Computed values

According to PBEsol+SOC, IrAgCuAl9 (P4mm) (+2.25% biaxial strain in the (001) plane, other dimensions held) has a DOS within ~0.4 eV of EF of 0.356 states/eV per atom.
According to LAK, L10 MnPd (P4/mmm) (+5.4% shear strain between [100] and [001]) (remark: doubtful: the run may have ended in a false, metastable or unconverged electronic or spin state) has a DOS within ~0.4 eV of EF of 0.320 states/eV per atom.
At the DFT (PBE) level, Ta6AlSiC4 (P-6m2, #187) shows a DOS within ~0.4 eV of EF of 0.335 states/eV per atom.
At the vdW-DF-C09 level, Al8BC5 (R-3m) (-1.6% uniaxial strain along [0001]) (remark: doubtful) shows a DOS within ~0.4 eV of EF of 0.187 states/eV per atom.
At the DFT-LDA level, WTa3SSe7 (P3m1, #156) shows a DOS within ~0.4 eV of EF of 0.501 states/eV per atom.
At the DFT-LDA level, MnFeNi6 (Cmmm, #65) shows a DOS within ~0.4 eV of EF of 0.991 states/eV per atom, a degree of spin polarisation around EF of -12.47 % and a largest on-site spin moment of 3.013 μ_B.
At the DFT (PBEsol) level, delta3-MoN shows a DOS within ~0.4 eV of EF of 0.402 states/eV per atom and a relative energy E_rel vs. the WC-type polymorph of -99.46 meV atom⁻¹.
At the r2SCAN meta-GGA level, HgSnMgO3 (Pmm2) (at 12 GPa) (remark: doubtful) shows a DOS within ~0.4 eV of EF of 0.084 states/eV per atom.
According to LAK, RuCo2NiSi8 (R3m, #160) (biaxial ε∥ = -1%, (10-10) plane) has a DOS within ~0.4 eV of EF of 0.297 states/eV per atom.
As measured, unstrained YFe3 (R-3m) has an ordered moment of 1.77 μB (polycrystal, for Fe, 2 K, mean over Fe sites). At the DFT (PBEsol) level, YFe3 (R-3m, #166) (+1.5% strain applied along the [0001] axis) shows a DOS within ~0.4 eV of EF of 1.041 states/eV per atom, a degree of spin polarisation around EF of -11.47 %, a largest on-site spin moment of 1.987 μ_B, a strain-induced change in total energy of 2.073 meV atom⁻¹ and a uniaxial stress (+ tensile, − compressive) of 2.811 GPa.
According to AM05, Fe3Mn6GeSi2 (P-3m1, #164) has a DOS within ~0.4 eV of EF of 1.030 states/eV per atom, a degree of spin polarisation around EF of 9.15 % and a largest on-site spin moment of 2.064 μ_B.
According to DFT-LDA, ScB5P6 (P-62m, #189) (at 2 gigapascals) has a DOS within ~0.4 eV of EF of 0.151 states/eV per atom.